Computed values

NbCoP (No. 189); PBEsol; elastic constant C33 374.3 GPa; elastic constant C44 147.9 GPa; Poisson's ratio (Hill average) 0.289; longitudinal speed of sound in a polycrystal 7.186 km/s; transverse speed of sound in a polycrystal 3.917 km/s; elastic Debye temperature 560.1 K
TiTaC (No. 109); r2SCAN; resistivity at 300 K 30.1 μΩ cm
Ti3Ir2NiAl3 (P-62m); BLYP; density of states within about 0.2 eV of the Fermi level 0.378 states/eV per atom
Pt3Pd6TlCd2 (C2/m); WC; density of states within about 0.4 eV of the Fermi level 0.848 states/eV per atom
AuGaS2 (No. 122); MACE-MPA-0 (machine-learned potential); volume 21.8 Å³ per atom
TiZrVSe6 (No. 146), using the TiZrSnSe6 cell parameters; HSE06; density of states within about 0.2 eV of the Fermi level 0.351 states/eV per atom; spin polarisation near the Fermi level 46.28 %; largest spin moment on one atom 1.816 μB
Ni2CuAl (No. 123); PET-OMat-S (machine-learned potential) (remark: without LO-TO splitting); highest zone-center phonon frequency 320 cm⁻¹
SrCaBr2 (No. 166), uniaxially strained by -1.5% along [1-100]; optB86b-vdW; calculated band gap 0.00 eV
Ir2RhTe3S6 (C2/m); SCAN+rVV10; calculated band gap 0.00 eV
PdPtF6 (No. 148); OFR2; density of states within about 0.2 eV of the Fermi level 1.075 states/eV per atom
CsH (No. 194); r2SCAN; volume 31.5 Å³ per atom [experiment: CsH (Fm-3m): volume = 32.40 Å³/atom (diffraction)]
NaAuBaTe2 (P2/c); r2SCAN; volume 36.1 Å³ per atom
CdMg2S2O (No. 8); r2SCAN; mean distance from O to its 4 nearest neighbours 2.103 Å; mean distance from S to its 4 nearest neighbours 2.467 Å
Ca2ZnAl (No. 63); PBEsol; lowest optical phonon at the zone centre (negative if imaginary) 87.29 cm⁻¹; electron-phonon coupling constant λ 0.353; electrons' mean free path at 300 K 6.185 nm
MgHgZn2S4 (No. 156); LDA; volume 21.0 Å³ per atom
CuIn2 (No. 129); r2SCAN; volume 20.5 Å³ per atom
Li5PO (No. 123); PBEsol (remark: doubtful: two programs disagree under PBEsol); lowest optical phonon at the zone centre (negative if imaginary) 120.8 cm⁻¹
SrPdH6 (No. 166), uniaxially strained by -1.5% along [0001]; PBEsol; calculated smallest direct gap 2.259 eV
NaAlSe2 (No. 140); LDA; formation energy -1.03 eV per atom
Cu5InP (No. 123); r2SCAN; formation energy -0.03 eV per atom
W2TaNbC4 (Pmmm); r2SCAN; density 13.30 g/cm³; mean distance to the nearest neighbour 2.194 Å; lattice constant a 3.133 Å; lattice constant b 4.406 Å; lattice constant c 6.238 Å; mean distance from the W site to its 6 nearest neighbours 2.208 Å
Ga4AsPSb2 (No. 82), uniaxially strained by +0.5% along [100]; r2SCAN; energy relative to the unstrained cell 0.155 meV/atom; uniaxial stress, positive in tension 0.400 GPa
β-As2Te3, +1.6% (0001) biaxial strain; r²SCAN+rVV10; energy relative to the unstrained cell 3.904 meV/atom; mean in-plane stress, positive in tension 1.371 GPa
RhGa (No. 221), using the CoGa cell parameters; rSCAN; density of states within about 0.2 eV of the Fermi level 0.277 states/eV per atom; mean Fermi velocity 5.903 10⁵ m/s